As measured, unstrained Ti2N (I41/amd) has a volume of 12.58 Å³/atom (diffraction). We ran GFN1-xTB (tight binding) on δ′-Ti2N [I41/amd] (-1.5% biaxial strain in the (100) plane) and found that its V/N is 12.1 Å³/atom.
We ran EAM (force field) on FePd (iron palladium) [R-3m, #166] and found that its V/N is 13.3 Å³/atom.
When TiSiC2 [P3m1] (+1.5% biaxial strain in the (0001) plane) is calculated with r2SCAN, the V/N is 12.0 Å³/atom.
As measured, MnSi (P213) has a volume of 11.82 Å³/atom (diffraction). We ran PBEsol on B20 manganese monosilicide and found that its V/N is 11.2 Å³/atom.